compound & symmetry & theory & volume per atom [A^3/atom] & measured \\
\hline
B2 cobalt aluminide & - & DFT (r2SCAN) & 11.4 & - \\
LaZnIn4 & P21/m & DFT (r2SCAN) & 24.9 & - \\
Pd4As (palladium arsenide) & P-42_1c & DFT (r2SCAN) & 15.5 & - \\
La2YRh & Pnma & DFT (r2SCAN) & 30.3 & - \\
intermetallic Ca3Zn2Sn3 & Cmcm & DFT (r2SCAN) & 25.5 & - \\
C6H8KN5O2 & C2/c & r²SCAN+rVV10 & 10.6 & volume = 11.26 Å³/atom (298 K, diffraction) \\
intermetallic TiPt2Zn2 & C2/m & DFT (r2SCAN) & 14.7 & - \\
intermetallic CoPd & Cmcm & DFT (r2SCAN) & 13.1 & - \\
intermetallic AuInGa2 & P2_1/m & DFT (r2SCAN) & 19.9 & - \\
Na2Ca3US6 (sodium calcium uranium sulfide) & C2/m & DFT (r2SCAN) & 23.0 & - \\
Cs3HgZn2F9 (cesium mercury zinc fluoride) & P-3m1 & DFT (r2SCAN) & 16.2 & - \\
intermetallic GdCoAl5 & P4/mmm & DFT (r2SCAN) & 17.2 & - \\
Ca4CuAuN2 (calcium copper gold nitride) & Amm2 & DFT (r2SCAN) & 19.4 & - \\
HgZn(AsO4)(OH) & Pnma & DFT (r2SCAN) & 11.7 & volume = 11.56 Å³/atom (295 K, diffraction) \\
Sm10S19 & P42/n & DFT (r2SCAN) & 21.6 & volume = 21.35 Å³/atom (diffraction) \\
ThAl3 & P63/mmc & DFT (r2SCAN) & 21.2 & - \\